* L12 YPd₃ (space group Pm3̄m): DFT-LDA atomic volume 16.2 Å³/atom [measured: volume 16.83 Å³/atom (diffraction)]
* Mn5Fe2Co3 (space group P4/mmm): PET-OMat-S (machine-learned potential) lowest zone-center optical phonon frequency (negative if imaginary) 87.23 1/cm
* Mn₂Zn₂N (space group P4/mmm), on the lattice of Mn2Cu2N: PBEsol+DMFT largest lasting magnetic moment of any d shell in the paramagnetic regime 3.265 μB, largest instantaneous d-shell moment m_inst 3.425 μB
* SnMo₂S₈ (space group P3̄m1): r2SCAN+D3(BJ) formation energy from the elements -0.23 eV per atom
* tetragonal perovskite strontium hafnate, -1.5% uniaxial strain along [110]: HSE06 hybrid DFT cell parameter a 5.693 Å, lattice parameter c 8.282 Å, mass per unit volume 7.773 g/cm³, mean nearest-neighbour distance 2.167 Å, minimum distance from Hf to its nearest neighbors 2.044 Å, longest Hf bond length in the first coordination shell 2.073 Å [measured: unstrained SrHfO3 (orthorhombic perovskite, Pnma): density 7.6 g/cm³]
* carbon ditelluride (space group P4₂/mnm): DFT-LDA atomic volume 30.4 Å³/atom
* Pt₄S₅Te₃ (space group Pm): rev-vdW-DF2 D(E) averaged from about 0.4 eV below to about 0.4 eV above E_F 0.313 states/eV per atom
* Cd₄ZnSe₅ (space group I4̄): SCAN+rVV10 effective mass of electrons 0.09 m_e
* MnBAsO (space group Pmc21): DFT (PBEsol) largest on-site spin moment 3.411 μB
* Au₂SiSe₃ (space group Cc): DFT (PBEsol) lowest zone-center optical phonon frequency (negative if imaginary) 21.54 1/cm
* PbCd₂SeTe₂ (space group P3m1): PET-OMAD-S (machine-learned potential) (remark: without LO-TO splitting) highest optical phonon frequency at Γ 179 1/cm
* Cs2KRbMg2Cd2Sb4 (space group Fmm2), -1.2% uniaxial strain along [100]: HSE06 hybrid DFT longest Rb bond length in the first coordination shell 4.380 Å, average lateral strain 0.318 %